Calculated properties

At the DFT-HSE06 level, a (101) slab of Au4Sr5Ge (space group No. 123) (d_slab = 11.0 Å) shows a work function φ of 3.14 eV.
According to DFT-HSE06, the (10-10) surface of RhNi2Te6 (space group P-31m) (11.6 Å film) (remark: doubtful: the cells may differ in a second way, such as a distortion that only some of them made, so their differences needn't come from the stated change) has a work function φ of 5.07 eV.
According to DFT-PBEsol, a (10-10)-oriented film of BiSrK (film thickness ~10 Å) has a work function φ of 3.52 eV.
At the MS-PBEl level, the (10-10) surface of MgRh3In2 (space group P-3m1) (15.5 Å film) shows a work function φ of 4.22 eV.
At the DFT-HSE06 level, a (110)-oriented film of MoNb4 (~10 Å thick ({310} of the parent cubic lattice), outermost Nb replaced by Ta) shows a work function φ of 3.83 eV.
At the HISS level, a (100)-oriented film of Pt2MgCa2 (~9 Å thick, outermost Ca replaced by Cd) shows a work function φ of 3.76 eV.
At the DFT-r2SCAN level, the (0001) surface of Te (space group P3121) (7.9 Å film) (remark: doubtful) shows a work function φ of 4.77 eV. Experiment gives Te (P3121) a work function of 4.95 eV.
According to DFT (LDA), a (110) slab of Pt2TaMg (space group No. 123) (d_slab = 12.1 Å) has a work function φ of 4.73 eV.
According to DFT-HSE06, a (010) slab of Al5NiRh6 (space group No. 65) (d_slab = 18.8 Å) (remark: doubtful) has a work function φ of 4.76 eV.
At the DFT-PBEsol level, a (110) slab of InRuSc (space group No. 107) (d_slab = 4.7 Å) shows a work function φ of 4.12 eV.
According to DFT-PBEsol, a (100) slab of InCu8 (space group No. 139) (d_slab = 11.6 Å) has a work function φ of 4.50 eV.
At the DFT-HSE06 level, a (001) slab of SnNiBa (space group No. 198) (d_slab = 13.7 Å) shows a work function φ of 2.94 eV.
According to optB88-vdW, a (100) slab of ZnRh2Nb (space group No. 139) (d_slab = 8.1 Å) has a work function φ of 4.79 eV.
At the DFT-HSE06 level, a (010) slab of Fe2CuS3 (space group No. 62) (d_slab = 14.4 Å) shows a work function φ of 5.49 eV.
According to DFT-PBEsol, a (001) slab of γ-MnO2 (space group No. 12) (d_slab = 10.5 Å) (remark: not the ground state; doubtful) has a work function φ of 6.66 eV. Experimentally, MnO2 (β, P42/mnm) has a work function of 5.38 eV (pyrolytic, high vacuum after heat treatment).
According to DFT-r2SCAN, the (11-20) surface of Sc4Ag2ZnGa (space group R-3m) (9.5 Å film) has a work function φ of 3.82 eV.
At the DFT-HSE06 level, a (110) slab of AgPtZr4 (space group No. 123) (d_slab = 9.4 Å) shows a work function φ of 3.70 eV.
At the SOGGA level, a (010) slab of Al5Co6Ti (space group No. 65) (d_slab = 6.0 Å) shows a work function φ of 4.89 eV.
At the DFT-HSE06 level, a (110) film of BaY2Ag3 (about 8 Å thick (on the ordered crystal's own axes), with Sr for the outermost Ba) shows a work function φ of 2.91 eV.
According to DFT-r2SCAN, the (110) surface of Mg2Zr2Ti (space group I4/mmm) (4.3 Å film) has a work function φ of 3.58 eV.
According to MS-PBEl, a (100) slab of AlNi3 (space group No. 59) (d_slab = 4.0 Å) has a work function φ of 4.80 eV.
According to HSEsol, a (001) slab of Al7NiTi4 (space group No. 71) (d_slab = 12.0 Å) has a work function φ of 4.30 eV.
According to DFT-HSE06, a (110) slab of Ni6Sc2Si (space group No. 12) (d_slab = 8.6 Å) has a work function φ of 3.56 eV.
According to DFT (LDA), the (110) surface of VNi2Ga (space group P4/mmm) (3.7 Å film) has a work function φ of 4.49 eV.